Calculated properties

Formula, Space group, System, measured, Method, Remark, Result
Mg2SiO4, P-3m1, "H substituting for O (site 1 of 2), 1 in 24", "undoped Mg2SiO4 (forsterite, Pnma): band gap = 8.7 eV (300 K, normal-incidence specular reflectance)", HISS, -, computed maximum gap around the Fermi energy 4.141 eV; computed HOMO-LUMO energy gap ΔE_HL 3.001 eV; net spin magnetisation per cell 1 Bohr magnetons; maximum spin magnetic moment on a single atom 0.156 Bohr magnetons
strontium copper hafnium selenide (Sr2Cu2HfSe5), No. 12, "Co_Cu defect, 16.7% Co", -, r²SCANh, -, computed maximum gap around the Fermi energy 0.735 eV; computed HOMO-LUMO energy gap ΔE_HL 0.735 eV; net spin magnetisation per cell 2 Bohr magnetons; maximum spin magnetic moment on a single atom 1.967 Bohr magnetons
barium nickel oxide (Ba6Ni5O15), No. 155, "Pt_Ni defect (site 2 of 3), 1 in 5", -, HSE06, -, computed maximum gap around the Fermi energy 2.167 eV; computed HOMO-LUMO energy gap ΔE_HL 2.167 eV; net spin magnetisation per cell 2 Bohr magnetons; maximum spin magnetic moment on a single atom 1.698 Bohr magnetons
Cs3Cl2Br, No. 164, "Se_Br defect, 1 in 4", -, HSE06, -, computed maximum gap around the Fermi energy 2.918 eV; computed HOMO-LUMO energy gap ΔE_HL 1.339 eV; net spin magnetisation per cell 1 Bohr magnetons; maximum spin magnetic moment on a single atom 0.516 Bohr magnetons
NiSe2O5, No. 15, "Ga_Ni defect, 1 in 4", -, HISS, -, computed maximum gap around the Fermi energy 3.567 eV; computed HOMO-LUMO energy gap ΔE_HL 1.099 eV; net spin magnetisation per cell 1 Bohr magnetons; maximum spin magnetic moment on a single atom 1.802 Bohr magnetons
ordered TlTe0.5S1.5, No. 62, "Pb_Tl defect, 1 in 8", undoped TlTe0.5S1.5 (Pnma): smallest direct gap = 1.61 eV (UV/Vis/NIR absorption), HSE06, -, computed maximum gap around the Fermi energy 0.531 eV; computed HOMO-LUMO energy gap ΔE_HL 0.000 eV
Zr2Pt3S5Se5, No. 156, -, -, HSEsol, -, computed maximum gap around the Fermi energy 0.522 eV; computed HOMO-LUMO energy gap ΔE_HL 0.522 eV
magnesium platinum oxide (MgPt3O6), No. 65, "Be_Mg defect, 1 in 4", -, GW (G0W0@PBEsol), -, computed maximum gap around the Fermi energy 1.111 eV; computed HOMO-LUMO energy gap ΔE_HL 1.111 eV
Ga7AlP4As4, P3m1, "Ge substituting for As (site 4 of 4), 6.25% Ge", -, HSE06, -, computed maximum gap around the Fermi energy 1.239 eV; computed HOMO-LUMO energy gap ΔE_HL 0.000 eV
tin titanium fluoride (SnTiF6), No. 15, "neutral Sn_Ti defect, 48-atom cell", -, HSE12s, -, computed maximum gap around the Fermi energy 4.226 eV; computed HOMO-LUMO energy gap ΔE_HL 4.226 eV
Hf2ZrS3Se3, No. 146, -, -, HISS, -, computed maximum gap around the Fermi energy 1.731 eV; computed HOMO-LUMO energy gap ΔE_HL 1.731 eV
RbKAuSb, Ama2, "neutral Rb-on-K antisite, 32-atom cell", -, HISS, -, computed maximum gap around the Fermi energy 1.668 eV; computed HOMO-LUMO energy gap ΔE_HL 1.668 eV
Zn2In3AlO8, R-3m, "Cd substituting for In, 1 in 6", -, DD-r²SCANH, -, computed maximum gap around the Fermi energy 2.513 eV; computed HOMO-LUMO energy gap ΔE_HL 0.000 eV; net spin magnetisation per cell 1 Bohr magnetons; maximum spin magnetic moment on a single atom 0.192 Bohr magnetons
intermetallic YbMgSn, No. 157, -, -, r²SCAN0, 4f levels left out, computed maximum gap around the Fermi energy 0.581 eV; computed HOMO-LUMO energy gap ΔE_HL 0.581 eV
cadmium zinc selenide (Cd5Zn2Se7), No. 8, -, -, HSE06, -, computed maximum gap around the Fermi energy 1.554 eV; computed HOMO-LUMO energy gap ΔE_HL 1.554 eV
cadmium iodide (CdI3), No. 5, "neutral Va_Cd defect, 32-atom cell", -, r²SCAN+D3(BJ), -, computed maximum gap around the Fermi energy 0.855 eV; computed HOMO-LUMO energy gap ΔE_HL 0.855 eV
baddeleyite TiO2, -, "Na_Ti defect, 1 in 8", "undoped TiO2 (anatase, I41/amd): band gap = 3.23 eV", DD-RSH-CAM, doubtful, computed maximum gap around the Fermi energy 2.502 eV
La3CrAlS7, P63, "neutral O interstitial, 24-atom cell", -, LC-ωPBE, doubtful, computed maximum gap around the Fermi energy 6.809 eV
calcium aluminum oxide (CaAl2O4), No. 11, "Sr_Ca defect, 1 in 4", -, HSE12s, -, computed maximum gap around the Fermi energy 7.132 eV; computed HOMO-LUMO energy gap ΔE_HL 7.132 eV
radium iron tantalum oxide (Ra2FeTaO6), No. 225, -, -, PBEsol+U, not the ground state, computed maximum gap around the Fermi energy 1.537 eV; computed HOMO-LUMO energy gap ΔE_HL 1.537 eV
cassiterite (SnO2), -, "Ge_O defect, 6.25% Ge", undoped SnO2 (P42/mnm): band gap = 3.5 eV (approximate), r²SCANh, -, computed maximum gap around the Fermi energy 0.988 eV; computed HOMO-LUMO energy gap ΔE_HL 0.824 eV
orthorhombic MgGeN2, No. 33, -, "MgGeN2 (Pna21): band gap = 4.28 eV (film, optical transmittance)", HSEsol, -, computed maximum gap around the Fermi energy 4.255 eV; computed HOMO-LUMO energy gap ΔE_HL 4.255 eV
GaAl2As2Sb, No. 1, "Cd_Ga defect (next to 3 As and 1 Sb), 1 in 4", -, PBEsol, -, computed maximum gap around the Fermi energy 0.375 eV; computed HOMO-LUMO energy gap ΔE_HL 0.000 eV
In8Te3Se3S2, Pm, "neutral S-on-In antisite (site 8 of 8), 32-atom cell", -, DD-r²SCANH, doubtful, computed maximum gap around the Fermi energy 0.773 eV